First-principles data

compound, symmetry, system, theory, remark, result, measured
Cs₂PtF₆, "P-3m1, No. 164", -, HSE03, -, theoretical band gap 4.66 eV, -
SrCaAu₂Ga₂, "P-3m1, No. 164", -, DFT-r2SCAN, -, volume 23.2 Å³/atom, -
Au₇CuIn₂Sb₂, "C2/m, No. 12", -, DFT-HSE06, -, density of states within about 0.4 eV of the Fermi level 0.313 states/eV per atom, -
Ti4AuGa3, P4/mmm, "Ge substituting for Ga (site 2 of 2), 1 in 12", DFT-PBEsol, -, density of states within about 0.4 eV of the Fermi level 0.771 states/eV per atom, -
Cd₃Hg₂S₄Se, "I-4m2, No. 119", -, DFT-PBEsol, doubtful: the gap is so narrow that the bands may be crossed or inverted, theoretical band gap 0.09 eV, -
Al3GaN4, P3m1, "neutral Al vacancy (site 3 of 3), 32-atom cell", DFT-HSE06, -, theoretical widest gap near the Fermi level 1.413 eV; theoretical gap between filled and empty levels 1.402 eV; net spin moment of the cell 3 μB; largest spin moment on one atom 0.566 μB, "Al0.75Ga0.25N (alloy, wurtzite, P63mc): band gap = 5.25 eV (film, 300 K, deep-UV photoluminescence)"
SrZn3, Pmmn, "(100) surface, 8.6 Å film", OFR2, -, work function 3.25 eV, -
Pb₆SnS₃Se₄, "P1, No. 1", -, HSE12s, -, theoretical widest gap near the Fermi level 0.374 eV; theoretical gap between filled and empty levels 0.374 eV, -
(010)-oriented Y₆BiSe₅ surface, "C2/m, No. 12", film 18.4 angstroms in thickness, DFT (LDA), -, work function 3.11 eV, -
LaIrZn, "Pnma, No. 62", "V_{Zn}⁰, periodic cell with 24 atoms", DFT-r2SCAN, -, mean outward shift of the defect site's first shell of neighbours 0.140 Å; largest shift of a host atom 0.262 Å, -
SrI₂, "R-3m, No. 166", "freestanding sheet, 1-layer slab", rVV10, -, cleavage energy 0.21 J/m2, -
ZrTiCo₂Ge₂, "Cm, No. 8", -, DFT-PBEsol, -, volume 14.4 Å³/atom, -
SnSi₆, "C2/m, No. 12", "Hᵢ⁰, 42-atom supercell, Si-rich conditions", AM05, doubtful: it includes the strain energy of another functional's geometry, formation energy 1.28 eV, -
MgSnSi2O7, C2, "Ga substituting for Si, 1 in 6", DFT-PBEsol, -, net spin moment of the cell 1 μB; largest spin moment on one atom 0.126 μB, -
(100)-oriented Ba₂CdBi₂ surface, "Cmc2₁, No. 36", film 7.5 angstroms in thickness, HSEsol, doubtful: it includes the strain energy of another functional's geometry, surface energy 0.66 J/m2, -
FeNi₆, "I4/mmm, No. 139", "Li_{Ni} (site 3 of 3), doped with 3.33% lithium", DFT-r2SCAN, -, density of states within about 0.4 eV of the Fermi level 0.957 states/eV per atom; spin polarisation near the Fermi level -68.92 %; net spin moment of the cell 33.45 μB; largest spin moment on one atom 2.871 μB, -
In₆Se₃S₂, "C2/m, No. 12", -, DFT-r2SCAN, -, lattice constant a 6.948 Å; lattice constant b 4.011 Å; lattice constant c 20.50 Å, -
MgLaPdSi₂, "I-4m2, No. 119", -, TASK, -, density of states within about 0.2 eV of the Fermi level 0.234 states/eV per atom, -
Zr₂WMoC₄, "P2/m, No. 10", "V_{Zr}⁰ (site 1 of 2), periodic cell with 32 atoms", r2SCAN+SOC, -, density of states within about 0.4 eV of the Fermi level 0.303 states/eV per atom, -
(11-20)-oriented La₂NiCuGe₂ surface, "P-6m2, No. 187", film 4.2 angstroms in thickness, DFT (LDA), -, theoretical band gap 0.00 eV, -
(100)-oriented InMnF₃ surface, "Ama2, No. 40", film 4.1 angstroms in thickness, HSEsol, not the ground state, electron affinity 2.37 eV, -
TiRh₂Si, "I4/mmm, No. 139", -, DFT-r2SCAN, -, density of states within about 0.2 eV of the Fermi level 0.393 states/eV per atom; mean Fermi velocity 2.932 10⁵ m/s, -
Th3Sb4, I-43d, "neutral Th vacancy, 28-atom cell, Sb-rich", OFR2, doubtful, formation energy 1.88 eV, -
(10-11)-oriented Pd₂Ni₂Zn₃ surface, "R-3m, No. 166", film 7.0 angstroms in thickness, r2SCAN+rVV10, -, density of states within about 0.2 eV of the Fermi level 0.503 states/eV per atom, -
(001)-oriented TaNbGe surface, "Pnma, No. 62", film 8.4 angstroms in thickness, rev-vdW-DF2, -, work function 4.49 eV, -
BaSi₂, "P6/mmm, No. 191", "Baᵢ⁰, periodic cell with 36 atoms", r2SCAN+SOC, -, density of states within about 0.4 eV of the Fermi level 0.457 states/eV per atom, -
Mn₂Fe₄CoNiPd₄, "Pmm2, No. 25", -, PBEsol+DMFT, -, largest lasting moment of a d shell in the paramagnet 3.631 μB; largest instantaneous moment of a d shell 3.772 μB, -
Sr2Cu3O5, Cmmm, "Ag substituting for Sr, 1 in 8", optB88-vdW, -, density of states within about 0.4 eV of the Fermi level 0.324 states/eV per atom, -
(001)-oriented Pd₂Te surface, "I4/mmm, No. 139", film 8.2 angstroms in thickness, DFT-PBEsol, -, surface energy 1.31 J/m2, -
Cs2ThBrI5, I4mm, "Rb substituting for Cs, 1 in 8", PET-MAD-S 1.6 (machine-learned potential), -, substitution energy 0.32 eV, -
SrAg5In, -, "(100) film, about 7 Å thick, with Hg for the outermost Ag", DFT-PBEsol, -, work function 4.04 eV, -
La₁₂In₃Al, "P4/mmm, No. 123", "Ca_{La} (site 3 of 5), substituted fraction x = 1/24", DFT-r2SCAN, -, lattice constant a 5.053 Å; lattice constant c 20.22 Å; mean distance from the doped site to its 12 nearest neighbours 3.612 Å; change in volume per atom 0.081 %, -